* B6As5Sb (Pm): r²SCAN lattice constant a 5.968 Å, b 3.441 Å, length of lattice vector c 8.431 Å, crystallographic density D_x 5.382 g/cm^3, avg. NN distance r_NN 2.079 Å, interaxial angle β in the conventional cell 90.03 °
* Ca2Al2O5 (Ima2), at 2 GPa: HSE lattice constant a 14.32 Å, b 5.392 Å, length of lattice vector c 5.211 Å, crystallographic density D_x 3.533 g/cm^3, avg. NN distance r_NN 1.916 Å, min. O–1NN distance 1.742 Å [expt.: Ca2Al2O5 (Ima2): a = 14.469 Å (powder, Rietveld refinement, on the paper's own axes); Ca2Al2O5 (orthorhombic, Ima2) at ambient pressure: density = 3480 kg/m³ (prepared at 2500 MPa, X-ray density)]
* PuPt2Si2 (P4/nmm), +1.5% (001) biaxial strain: GGA-PBEsol (remark: not the ground state) lattice constant a 4.242 Å, length of lattice vector c 9.614 Å, crystallographic density D_x 13.26 g/cm^3, avg. NN distance r_NN 2.559 Å, min. Pu–1NN distance 3.158 Å, distance from Pu to its farthest first-shell neighbor 3.253 Å
* WMoRe2Te8 (Imm2): r²SCAN+rVV10 lattice constant a 3.619 Å, b 27.66 Å, length of lattice vector c 6.275 Å, crystallographic density D_x 8.845 g/cm^3, avg. NN distance r_NN 2.707 Å
* VPt2S4Te2 (C2/m): r²SCAN+D3(BJ) lattice constant a 18.80 Å, b 3.551 Å, length of lattice vector c 5.822 Å, crystallographic density D_x 7.074 g/cm^3, avg. NN distance r_NN 2.453 Å, interaxial angle β in the conventional cell 95.21 °
* Sc3YN2 (P63/mmc), +2.4% (0001) biaxial strain: r²SCAN lattice constant a 3.323 Å, length of lattice vector c 22.03 Å, crystallographic density D_x 3.969 g/cm^3, avg. NN distance r_NN 2.429 Å, min. N–1NN distance 2.230 Å, distance from N to its farthest first-shell neighbor 2.331 Å
* Pt5Ag3 (Amm2), +1% (001) biaxial strain: r²SCAN lattice constant a 2.802 Å, b 16.30 Å, length of lattice vector c 5.614 Å, crystallographic density D_x 16.82 g/cm^3, avg. NN distance r_NN 2.748 Å, min. Ag–1NN distance 2.711 Å
* SnGe6Se3Te4 (R3m), +0.75% (0001) biaxial strain: r²SCAN+rVV10 lattice constant a 4.139 Å, length of lattice vector c 73.73 Å, crystallographic density D_x 5.928 g/cm^3, avg. NN distance r_NN 2.787 Å, min. Se–1NN distance 2.693 Å, distance from Se to its farthest first-shell neighbor 3.106 Å
* MnBSi (P21/m): r²SCAN lattice constant a 4.022 Å, b 2.873 Å, length of lattice vector c 5.172 Å, crystallographic density D_x 5.309 g/cm^3, avg. NN distance r_NN 1.991 Å, interaxial angle β in the conventional cell 100.8 °
* BaPb3 (R-3m): r²SCAN lattice constant a 7.393 Å, length of lattice vector c 26.11 Å, crystallographic density D_x 9.180 g/cm^3, avg. NN distance r_NN 3.381 Å [expt.: a = 7.287, c = 25.77 Å (hR9), density = 9.62 g/cm³ (Mg3In type, single crystal, X-ray density, single-crystal X-ray diffraction)]
* Ba3ZnSe4 (R-3c), +0.8% axial strain in the [0001] direction: r²SCAN lattice constant a 9.580 Å, length of lattice vector c 19.88 Å, crystallographic density D_x 5.002 g/cm^3, avg. NN distance r_NN 2.856 Å, min. Ba–1NN distance 3.355 Å, distance from Ba to its farthest first-shell neighbor 3.399 Å
* Co4NiAl3 (P4mm): GGA-PBEsol lattice constant a 2.911 Å, length of lattice vector c 10.93 Å, crystallographic density D_x 6.730 g/cm^3, avg. NN distance r_NN 2.391 Å, min. Ni–1NN distance 2.364 Å, distance from Ni to its farthest first-shell neighbor 2.542 Å
* SnSi5Ge6 (P3m1): r²SCAN lattice constant a 3.971 Å, length of lattice vector c 19.76 Å, crystallographic density D_x 4.277 g/cm^3, avg. NN distance r_NN 2.424 Å
* Ba2ZnAsBi (Cmc21): GGA-PBEsol lattice constant a 4.397 Å, b 18.13 Å, length of lattice vector c 8.315 Å, crystallographic density D_x 6.253 g/cm^3, avg. NN distance r_NN 2.838 Å
* Hf3Mo2C2N3 (R3m), under 2.5 GPa: r²SCAN lattice constant a 3.221 Å, length of lattice vector c 37.92 Å, crystallographic density D_x 11.60 g/cm^3, avg. NN distance r_NN 2.191 Å, min. N–1NN distance 2.183 Å, distance from N to its farthest first-shell neighbor 2.469 Å
* LaMn2Si2C (P4/mmm), FM state: GGA-PBEsol lattice constant a 3.901 Å, length of lattice vector c 5.362 Å, crystallographic density D_x 6.450 g/cm^3, avg. NN distance r_NN 2.222 Å
* ZnAu2Ga (P63/mmc), under 2.5 GPa: r²SCAN lattice constant a 4.297 Å, length of lattice vector c 8.545 Å, crystallographic density D_x 12.86 g/cm^3, avg. NN distance r_NN 2.659 Å, min. Ga–1NN distance 2.604 Å, distance from Ga to its farthest first-shell neighbor 2.604 Å
* CaGe2P2 (R-3m): r²SCAN lattice constant a 3.820 Å, length of lattice vector c 24.57 Å, crystallographic density D_x 3.967 g/cm^3, avg. NN distance r_NN 2.579 Å, min. Ca–1NN distance 2.909 Å, distance from Ca to its farthest first-shell neighbor 2.909 Å
* Ga3AlAs3Sb (R3m): HSE lattice constant a 4.095 Å, length of lattice vector c 40.22 Å, crystallographic density D_x 4.970 g/cm^3, avg. NN distance r_NN 2.478 Å, min. Al–1NN distance 2.488 Å, distance from Al to its farthest first-shell neighbor 2.663 Å
* C5H3BrN2O2 (P1), under 4 GPa: HSE06+D3 lattice constant a 3.544 Å, b 5.699 Å, length of lattice vector c 6.779 Å, crystallographic density D_x 2.557 g/cm^3, avg. NN distance r_NN 1.234 Å, Br-site bond distance averaged over the first neighbor shell 1.864 Å
* Sc3IrO6 (R-3): r²SCAN lattice constant a 8.880 Å, length of lattice vector c 10.40 Å, crystallographic density D_x 5.934 g/cm^3, avg. NN distance r_NN 2.068 Å
* GdAgSe2 (I41md), under 3 GPa: GGA-PBEsol lattice constant a 5.625 Å, length of lattice vector c 11.42 Å, crystallographic density D_x 7.777 g/cm^3, avg. NN distance r_NN 2.813 Å, min. Ag–1NN distance 2.813 Å, distance from Ag to its farthest first-shell neighbor 2.874 Å [expt.: GdAgSe2 (tetragonal, AgYbS2 type, I41md) at ambient pressure: density = 7.03 g/cm³ (X-ray)]
* Ga4N3P (R3m): r²SCAN lattice constant a 3.339 Å, length of lattice vector c 33.27 Å, crystallographic density D_x 5.457 g/cm^3, avg. NN distance r_NN 1.994 Å, min. N–1NN distance 1.946 Å, distance from N to its farthest first-shell neighbor 2.019 Å
* RbPbRhF6 (F-43m), at 4 GPa: HSE lattice constant a 7.980 Å, crystallographic density D_x 6.659 g/cm^3, avg. NN distance r_NN 2.147 Å, min. Rh–1NN distance 1.954 Å, distance from Rh to its farthest first-shell neighbor 1.954 Å, change in cell volume -7.442 %
* Cr7Ge (Pm-3), -2% (111) biaxial strain: r²SCAN lattice constant a 4.508 Å, crystallographic density D_x 7.922 g/cm^3, distance from Cr to its farthest first-shell neighbor 2.823 Å, relative change in the (111) interplanar spacing 2.188 %
* C6H11NO5 (P1): r²SCAN+D3(BJ) lattice constant a 5.391 Å, b 5.789 Å, length of lattice vector c 6.504 Å, crystallographic density D_x 1.616 g/cm^3, avg. NN distance r_NN 1.078 Å, min. N–1NN distance 1.036 Å
* CuC2N3 (Pnma): r²SCAN lattice constant a 15.32 Å, b 3.483 Å, length of lattice vector c 6.106 Å, crystallographic density D_x 2.642 g/cm^3, avg. NN distance r_NN 1.296 Å, min. Cu–1NN distance 1.805 Å
* CaBe2Ge2-type UCo2P2: GGA-PBEsol lattice constant a 3.886 Å, crystallographic density D_x 10.40 g/cm^3, avg. NN distance r_NN 2.360 Å
* wakefieldite (YVO4): HSE lattice constant a 7.122 Å, length of lattice vector c 6.269 Å, crystallographic density D_x 4.257 g/cm^3, avg. NN distance r_NN 1.800 Å, min. V–1NN distance 1.698 Å, distance from V to its farthest first-shell neighbor 1.698 Å [expt.: a = 7.1, c = 6.27 Å (X-ray diffraction), density = 4.22 g/cm³ (298 K)]
* TaPd6Al (P4/mmm), +2% axial strain in the [001] direction: r²SCAN lattice constant a 3.885 Å, length of lattice vector c 7.953 Å, crystallographic density D_x 11.71 g/cm^3, avg. NN distance r_NN 2.747 Å, min. Ta–1NN distance 2.747 Å, distance from Ta to its farthest first-shell neighbor 2.766 Å
* Mo6IrRh (Pm-3): r²SCAN lattice constant a 4.961 Å, crystallographic density D_x 11.84 g/cm^3, avg. NN distance r_NN 2.553 Å
* PtCo4Ni3 (Pmm2), +2% biaxial strain in the (010) plane: GGA-PBEsol lattice constant a 2.575 Å, b 3.419 Å, length of lattice vector c 10.23 Å, crystallographic density D_x 11.19 g/cm^3, avg. NN distance r_NN 2.451 Å, min. Pt–1NN distance 2.575 Å